Simulation summary

When RuPu (Pm-3m) is calculated with r2SCAN (remark: doubtful), the volume is 19.6 Å^3/atom. In the lab, it shows a volume of 19.03 Å³/atom (diffraction).
We ran LDA on a Cu_Ni center in half-Heusler NiTiSb (site fraction 1/8) (remark: doubtful: it includes the strain energy of another functional's geometry) and found that its ΔE_sub is 1.53 eV.
We ran r2SCAN on S substituting for O (6-fold site) in Fr3MnO4 (Imm2) (1 in 16) and found that its net μ_spin per cell is 8 μB and its max. atomic spin moment m_s is 1.560 μB.
When the (10-10) Zn3PtY3Si2 surface (P-62m) (11.7 Å slab) is calculated with PBEsol, the electronic density of states near the Fermi level (within about 0.2 eV) is 0.501 states/eV per atom.
We ran HSE06 on the (010) AgLaCaSe3 surface (P2_1/m) (8.3 Å slab) and found that its surface energy σ is 0.48 J/m^2.
We ran rSCAN on molybdenum digermanide (P6_222) and found that its volume is 15.0 Å^3/atom. In the lab, MoGe2 (Pnma) shows a volume of 15.65 Å³/atom (diffraction).
We ran HSE06 on the (010) surface of CoPdAu2Sn4 (C2/m) (8.3 Å film) and found that its vacuum work function is 4.51 eV.
When Ca2AgGa5 (Cmcm) is calculated with HISS, the electronic density of states near the Fermi level (within about 0.4 eV) is 0.246 states/eV per atom.